Simulation summary

In3P2As (space group C2221)
functional: GFN1-xTB (tight binding)
average volume per atom: 27.0 Å^3/atom

B2 AlPt, -0.75% equibiaxial strain in (001)
functional: PET-OMAD-S (machine-learned potential)
average volume per atom: 14.3 Å^3/atom

Ge₃Si₁₁ (space group Imm2, orthorhombic), uniaxial strain ε = +3% along [100]
functional: SevenNet-0 (machine-learned potential)
average volume per atom: 21.3 Å^3/atom

AlAsGaSb (space group R3m, rhombohedral)
functional: DFT (PBE)
average volume per atom: 26.7 Å^3/atom

hcp lead
functional: PET-OMat-S (machine-learned potential)
average volume per atom: 32.4 Å^3/atom
lab value: volume 29.31 Å³/atom (diffraction)

Ga5P2Bi3 (space group Imm2), -4.5% biaxial strain in the (100) plane
functional: PET-OMAD-S (machine-learned potential)
average volume per atom: 25.0 Å^3/atom

Al₃As₄In₃N₂ (space group P3m1, trigonal), external pressure of 1.5 GPa
functional: DFT (PBEsol)
average volume per atom: 20.5 Å^3/atom

CaPPb (space group P-6m2, hexagonal)
functional: DFT (PBE)
average volume per atom: 27.4 Å^3/atom